DFT results

ordered Ga0.25Al0.75N [Pm, no. 6] / HSE06+D3 / calculated band gap: 5.15 eV [experiment: Ga0.25Al0.75N (alloy, wurtzite, P63mc): band gap 5.25 eV (film, 300 K, deep-UV photoluminescence)]
Bi1 Ho1 Te3 [R3m, no. 160] / r2SCAN+rVV10 / shear modulus: 20 GPa / Young's modulus: 49 GPa
O8 Si1 Zr3 [I-42m, no. 121] / hybrid DFT (HSE06) / calculated least direct gap: 5.89 eV / calculated band gap with spin-orbit coupling: 5.66 eV
ordered Au3Cd0.5Zn1.5 [P2_1/m, no. 11] / DFT (r2SCAN) / calculated band gap: 0.00 eV
Fe1 O36 Sr12 W8 [P-1, no. 2], spin-unpolarized / DFT (r2SCAN) / energy of formation: -2.80 eV per atom
As1 Ir1 La1 [I4_1md, no. 109] / DFT (r2SCAN) / density: 10.14 g/cm³ / energy above competing phases: 56 meV/atom / cohesive energy: 5.81 eV/atom / states at Fermi level: 0.52 per eV per atom
B2 Ni5 Y1 [Immm, no. 71] / DFT (r2SCAN) / energy of formation: -0.43 eV per atom
S2 Se2 Tl3 V1 [Fmm2, no. 42] / r2SCAN+rVV10 / density: 6.65 g/cm³ / energy above competing phases: -1 meV/atom / cohesive energy: 3.62 eV/atom